Simulation summary

Within DFT-PBE, CuPt-type InGaP₂ (-3.6% equibiaxial strain in (101̄0)) is found to have a c-axis lattice parameter of 19.21 Å, a ρ of 4.545 g cm⁻³, a mean nearest-neighbour (NN) spacing of 2.387 Å, a shortest Ga–X distance (X in the first shell) of 2.327 Å, a longest Ga–neighbour distance in the first coordination sphere of 2.459 Å and an ε_zz (z normal to the (101̄0) plane) of 2.553 %.

tetragonal ScInN₂ (space group No. 123) (uniaxially strained by -1% along [100]) was studied in DFT-PBEsol, where its c-axis lattice parameter equals 4.624 Å, its ρ equals 6.564 g cm⁻³, its mean nearest-neighbour (NN) spacing equals 2.267 Å, its shortest N–X distance (X in the first shell) equals 2.267 Å, its longest N–neighbour distance in the first coordination sphere equals 2.312 Å and its strain averaged over the two transverse directions equals 0.236 %.

Within DFT-PBE, tetragonal aurous bromide (space group No. 141) (at 2 GPa) (remark: doubtful) is found to have a c-axis lattice parameter of 9.143 Å. Measurements on AuBr (I41/amd) at ambient pressure find a = 6.94, c = 9.252 Å (diffraction).

Within DFT-PBE, tetragonal TaTiN (space group No. 129) (-0.5% equibiaxial strain in (100)) is found to have a c-axis lattice parameter of 8.033 Å, a ρ of 10.60 g cm⁻³, a mean nearest-neighbour (NN) spacing of 2.214 Å, a shortest Ti–X distance (X in the first shell) of 2.242 Å and a longest Ti–neighbour distance in the first coordination sphere of 2.242 Å.

Ag2Li4BiSb (space group P4/nmm) (+1% uniaxial strain along [100]) was studied in DFT-PBEsol, where its c-axis lattice parameter equals 15.01 Å, its ρ equals 6.703 g cm⁻³, its mean nearest-neighbour (NN) spacing equals 2.854 Å, its shortest Bi–X distance (X in the first shell) equals 2.901 Å, its longest Bi–neighbour distance in the first coordination sphere equals 3.079 Å and its strain averaged over the two transverse directions equals -0.346 %.

tetragonal BaFCl (space group No. 129) (-1% equibiaxial strain in (100)) was studied in DFT-PBEsol, where its c-axis lattice parameter equals 7.086 Å, its ρ equals 4.777 g cm⁻³, its mean nearest-neighbour (NN) spacing equals 2.779 Å, its shortest F–X distance (X in the first shell) equals 2.601 Å, its longest F–neighbour distance in the first coordination sphere equals 2.628 Å and its ε_zz (z normal to the (100) plane) equals 0.858 %. When unstrained BaFCl (tetragonal, P4/nmm) is measured, the density is 4.51 g/cm³ (291 K). When unstrained BaFCl (PbFCl type, P4/nmm) is measured, c = 7.225 Å.

trigonal InGa₂Bi₃ (space group No. 156) (+2.25% equibiaxial strain in (101̄0)) was studied in DFT-PBE, where its c-axis lattice parameter equals 11.71 Å, its ρ equals 6.659 g cm⁻³, its mean nearest-neighbour (NN) spacing equals 2.845 Å, its shortest Bi–X distance (X in the first shell) equals 2.826 Å, its longest Bi–neighbour distance in the first coordination sphere equals 2.997 Å and its ε_zz (z normal to the (101̄0) plane) equals -1.758 %.

Within DFT-PBEsol, layered perovskite Sr₂MoO₄ (uniaxially strained by +2.4% along [100]) is found to have a c-axis lattice parameter of 12.74 Å, a ρ of 5.688 g cm⁻³, a mean nearest-neighbour (NN) spacing of 2.118 Å, a shortest Mo–X distance (X in the first shell) of 1.933 Å, a longest Mo–neighbour distance in the first coordination sphere of 2.084 Å and a strain averaged over the two transverse directions of -0.563 %. Experiment gives unstrained Sr2MoO4 (K2MgF4 type, I4/mmm) a = 3.92, c = 12.84 Å.

Within rVV10, VMoCl6 (space group P-31m) (-2% biaxial strain in the (10-10) plane) is found to have a c-axis lattice parameter of 5.724 Å, a ρ of 3.260 g cm⁻³, a mean nearest-neighbour (NN) spacing of 2.400 Å, a shortest V–X distance (X in the first shell) of 2.391 Å, a longest V–neighbour distance in the first coordination sphere of 2.399 Å and an ε_zz (z normal to the (101̄0) plane) of 1.130 %.

hexagonal NbSiC₂ (space group No. 186) was studied in DFT-PBEsol (remark: doubtful), where its c-axis lattice parameter equals 11.05 Å.

Within DFT-PBEsol, rhombohedral InGa₆As₇ (space group No. 160) (+0.8% equibiaxial strain in (112̄0)) is found to have a c-axis lattice parameter of 70.05 Å, a ρ of 5.287 g cm⁻³, a mean nearest-neighbour (NN) spacing of 2.473 Å, a shortest As–X distance (X in the first shell) of 2.454 Å, a longest As–neighbour distance in the first coordination sphere of 2.642 Å and an ε_zz (z normal to the (112̄0) plane) of -0.451 %.

Within DFT-PBE, KMgAs (space group P4/nmm) (+1.5% biaxial strain in the (100) plane) is found to have a c-axis lattice parameter of 7.987 Å, a ρ of 2.719 g cm⁻³, a mean nearest-neighbour (NN) spacing of 2.990 Å, a shortest K–X distance (X in the first shell) of 3.506 Å, a longest K–neighbour distance in the first coordination sphere of 3.658 Å and an ε_zz (z normal to the (100) plane) of -0.492 %. When unstrained KMgAs (P4/nmm) is measured, a = 4.546, c = 7.716 Å.